When tetragonal SnMgO2 (No. 99) is calculated with PBE+D3(BJ), the V/N is 17.2 Å³ per atom.

When orthorhombic SrHfO3 (No. 74) is calculated with PBEsol, the V/N is 13.5 Å³ per atom.

We ran MACE-MPA-0 (machine-learned potential) on CoGa2O4 (Fd-3m) and found that its V/N is 10.9 Å³ per atom.

When trigonal GeSi4C (No. 156) (biaxially strained by +1% in the (0001) plane) is calculated with PBEsol, the V/N is 17.3 Å³ per atom.

We ran rigid-ion Morse (force field) on orthorhombic Ba3ZrTi2O9 (No. 25) (external pressure of 1.5 GPa) (remark: doubtful) and found that its V/N is 13.4 Å³ per atom.

When tetragonal ScP2S4I (No. 123) (external pressure of 1.5 GPa) is calculated with r²SCAN, the V/N is 23.9 Å³ per atom.

We ran MACE-MPA-0 (machine-learned potential) on tetragonal Fe2RhPd (No. 123) (remark: not the ground state) and found that its V/N is 13.8 Å³ per atom.

When CdSe (Fm-3m) is calculated with r²SCAN, the V/N is 22.9 Å³ per atom. Measurements on CdSe (P63mc) find a volume of 28.05 Å³/atom (diffraction).

When orthorhombic TiNiGe2 (No. 31) is calculated with AM05, the V/N is 14.2 Å³ per atom.

When orthorhombic In2GaP3 (No. 44) is calculated with PBE+D3, the V/N is 23.9 Å³ per atom.

When tetragonal RbInZr2O6 (No. 121) (external pressure of 6 GPa) is calculated with LDA, the V/N is 12.5 Å³ per atom.

We ran r²SCAN on Ti2CN (Pmm2) (+2.4% biaxial strain in the (100) plane) and found that its V/N is 10.7 Å³ per atom.

When hexagonal Ru5Pt3 (No. 187) (biaxially strained by -1% in the (0001) plane) is calculated with r²SCAN, the V/N is 14.1 Å³ per atom.

We ran PBEsol on InGaO3 (R3c) (+1.6% uniaxial strain along [11-20]) and found that its V/N is 11.1 Å³ per atom. In the lab, unstrained InGaO3 (P63/mmc) shows a volume of 11.42 Å³/atom (diffraction).

When rhombohedral Sc3GaO6 (No. 146) (biaxially strained by -3% in the (11-20) plane) is calculated with PBEsol, the V/N is 10.7 Å³ per atom.

When monoclinic TiSi2O6 (No. 5) is calculated with MACE-MPA-0 (machine-learned potential), the V/N is 15.2 Å³ per atom.

When monoclinic MgCoO2 (No. 8) is calculated with MACE-MPA-0 (machine-learned potential) (remark: not the ground state), the V/N is 12.2 Å³ per atom.

When orthorhombic Ho4Co13B4 (No. 65) is calculated with PBE, the V/N is 13.3 Å³ per atom.

We ran MACE-MPA-0+D3(BJ) (machine-learned potential) on Pb2ScNbO6 (P4/mmm) and found that its V/N is 13.7 Å³ per atom.

When Ge7C (P3m1) (-1.6% biaxial strain in the (0001) plane) is calculated with PET-MAD-S 1.6 (machine-learned potential), the V/N is 19.6 Å³ per atom.

We ran r²SCAN on Zn4SSe2Te (P3m1) (+0.8% biaxial strain in the (0001) plane) and found that its V/N is 23.6 Å³ per atom.

We ran PBEsol on cubic Ni4InBi (No. 216) and found that its V/N is 14.3 Å³ per atom.

We ran SevenNet-0+D3(BJ) (machine-learned potential) on rhombohedral ZnO (No. 160) and found that its V/N is 12.1 Å³ per atom. As measured, ZnO (P63mc) has a volume of 11.80 Å³/atom (diffraction).

We ran LDA on MnTe (P63/mmc) (+1.2% biaxial strain in the (0001) plane) and found that its V/N is 21.8 Å³ per atom. In experiments on unstrained MnTe (Fm-3m), the volume is 26.73 Å³/atom (diffraction).

When orthorhombic HfTi4CN4 (No. 44) is calculated with PBEsol, the V/N is 9.9 Å³ per atom.

When cubic CoGe2TeO6 (No. 225) is calculated with PET-OMat-S (machine-learned potential), the V/N is 12.3 Å³ per atom.

We ran PBE on Mg3FePt2 (Fd-3m) and found that its V/N is 17.3 Å³ per atom.

We ran PBEsol on orthorhombic La4Mn3FeSi4 (No. 25) (biaxially strained by -3% in the (001) plane) and found that its V/N is 19.4 Å³ per atom.

We ran PET-OMat-S (machine-learned potential) on rhombohedral Na6InAuS4 (No. 148) and found that its V/N is 25.7 Å³ per atom.

When monoclinic PtGeSb2TeSe4 (No. 8) is calculated with r²SCAN, the V/N is 26.0 Å³ per atom.

We ran PET-OMat-S (machine-learned potential) on monoclinic NbMo3N4 (No. 10) (under uniaxial strain of -0.5% in the [001] direction) and found that its V/N is 10.3 Å³ per atom.

We ran SevenNet-l3i5 (machine-learned potential) on Sr3PbTi2O9 (P4/mmm) and found that its V/N is 13.4 Å³ per atom.